{"formula": "In3 N8 Sc4 Y1", "sg": "Pm", "case": "(001) in-plane biaxial strain of +1.6%", "xc": "PET-MAD-S 1.6 (machine-learned potential)", "volume per atom [Å^3/atom]": 12.5}
{"formula": "rock-salt SnSe", "sg": "Fm-3m", "xc": "vdW-DF2", "volume per atom [Å^3/atom]": 32.1, "experiment": "volume = 27.27 Å³/atom (diffraction)"}
{"formula": "Al1 Ga1 N1 P1", "sg": "R3m", "case": "at 5 gigapascals", "xc": "PBEsol+D3(BJ)", "volume per atom [Å^3/atom]": 14.3}
{"formula": "ordered Zr0.25Ti0.75O2", "sg": "C2/m", "case": "at 12 gigapascals", "xc": "PET-OMAD-S (machine-learned potential)", "volume per atom [Å^3/atom]": 10.3}
{"formula": "Bi1 Mn2 O7 Sb2", "sg": "Cmc21", "xc": "PBE+U", "volume per atom [Å^3/atom]": 13.8}
{"formula": "C1 Cr1 Mo1", "sg": "I-4m2", "xc": "PET-OMat-S (machine-learned potential)", "volume per atom [Å^3/atom]": 11.4}
{"formula": "cubic CsCdCl3", "sg": "Pm-3m", "case": "(001) in-plane biaxial strain of -1.5%", "xc": "BLYP", "volume per atom [Å^3/atom]": 31.9, "experiment": "unstrained CsCdCl3 (Pm-3m): volume = 28.12 Å³/atom (diffraction)"}
{"formula": "Ga1 Hg1 In1 Se4", "sg": "Aem2", "case": "at 0.5 gigapascals", "xc": "DFT (LDA)", "volume per atom [Å^3/atom]": 25.5}
{"formula": "Ge1 Pt1 Zr1", "sg": "F-43m", "xc": "DFT-PBEsol", "volume per atom [Å^3/atom]": 19.2, "experiment": "Ge1 Pt1 Zr1 (Pnma): volume = 16.91 Å³/atom (295 K, diffraction)"}
{"formula": "Al2 Ga1 Sb3", "sg": "Cm", "case": "Imm2-ordered", "xc": "MACE-MPA-0 (machine-learned potential)", "volume per atom [Å^3/atom]": 29.9}
{"formula": "O6 Sn1 W1 Yb1", "sg": "P4mm", "xc": "DFT-PBEsol", "volume per atom [Å^3/atom]": 13.3}
{"formula": "FeCoNi2", "sg": "Pmm2", "xc": "optB86b-vdW", "volume per atom [Å^3/atom]": 10.8}
{"formula": "O5 Ta2", "sg": "Cmmm", "xc": "DFT-PBE", "volume per atom [Å^3/atom]": 14.2, "experiment": "O5 Ta2 (Pmmm): volume = 12.73 Å³/atom (diffraction)"}
{"formula": "CrTiHfN3", "sg": "Imm2", "case": "-1% biaxial strain in the (001) plane", "xc": "DFT-PBEsol", "volume per atom [Å^3/atom]": 9.7}
{"formula": "Hf2 S1 Se2 Te1", "sg": "P3m1", "case": "(0001) in-plane biaxial strain of -1.2%", "xc": "PBE+D3(BJ)", "volume per atom [Å^3/atom]": 24.1}
{"formula": "ordered W0.6Mo0.4Si2", "sg": "C2/m", "case": "uniaxial strain ε = +2% along [010]", "xc": "SevenNet-0 (machine-learned potential)", "volume per atom [Å^3/atom]": 13.8}
{"formula": "V1 W2", "sg": "Fmmm", "case": "(001) in-plane biaxial strain of -0.8%", "xc": "RPBE", "volume per atom [Å^3/atom]": 15.4}
{"formula": "ZnAl", "sg": "Cmmm", "xc": "PET-OMAD-S (machine-learned potential)", "volume per atom [Å^3/atom]": 15.9}
{"formula": "RhCoPtAl3", "sg": "P4mm", "xc": "PET-OMat-S (machine-learned potential)", "volume per atom [Å^3/atom]": 13.3}
{"formula": "BaAl2HfO6", "sg": "P4/mmm", "xc": "DFT-r2SCAN", "volume per atom [Å^3/atom]": 10.4}
{"formula": "Al1 Mn1 O3", "sg": "P-1", "case": "(001) in-plane biaxial strain of -2.4%", "xc": "MACE-MPA-0 (machine-learned potential)", "volume per atom [Å^3/atom]": 9.6}
{"formula": "ordered GaP0.25As0.75", "sg": "I-42m", "xc": "DFT-r2SCAN", "volume per atom [Å^3/atom]": 22.1}
{"formula": "O3 Pb1 Zr1", "sg": "Amm2", "case": "uniaxial strain ε = +0.75% along [010]", "xc": "PET-OMat-S (machine-learned potential)", "volume per atom [Å^3/atom]": 15.0, "experiment": "unstrained O3 Pb1 Zr1 (Amm2): volume = 14.36 Å³/atom (diffraction)"}
{"formula": "Mo1 O9 S2", "sg": "P-3m1", "xc": "DFT-PBEsol", "volume per atom [Å^3/atom]": 10.3}
{"formula": "Mn1 Te1", "sg": "R-3m", "xc": "PBEsol+U", "volume per atom [Å^3/atom]": 24.7, "experiment": "Mn1 Te1 (P63/mmc): volume = 26.62 Å³/atom (diffraction)"}
{"formula": "cubic perovskite CsMgF3", "case": "uniaxial strain ε = +1.5% along [111]", "xc": "DFT-PBE", "volume per atom [Å^3/atom]": 15.6}
{"formula": "Al1 In2 N4 Sc1", "sg": "Pm", "case": "(100) in-plane biaxial strain of +2%", "xc": "DFT-PBEsol", "volume per atom [Å^3/atom]": 14.2}
{"formula": "Ge1 Si10 Sn1", "sg": "Cm", "case": "(100) in-plane biaxial strain of -1%", "xc": "DFT-PBE", "volume per atom [Å^3/atom]": 21.4}
{"formula": "Al11 Ni1 Ta4", "sg": "C222", "case": "(001) in-plane biaxial strain of +2%", "xc": "EAM (force field)", "remark": "doubtful: it relaxed to a cell whose proportions differ from the given one's by over 8%", "volume per atom [Å^3/atom]": 17.9}
{"formula": "Ge1 O8 Ta1 Zr2", "sg": "P-4m2", "xc": "MACE-MPA-0 (machine-learned potential)", "volume per atom [Å^3/atom]": 11.2}
{"formula": "C1 Re3 Sn1", "sg": "Pm-3m", "xc": "optB86b-vdW", "volume per atom [Å^3/atom]": 14.3}
{"formula": "stishovite (SiO2)", "sg": "P42/mnm", "case": "at 2 gigapascals", "xc": "non-SCC DFTB (tight binding)", "volume per atom [Å^3/atom]": 7.4, "experiment": "SiO2 (P42/mnm) at ambient pressure: volume = 7.75 Å³/atom (diffraction)"}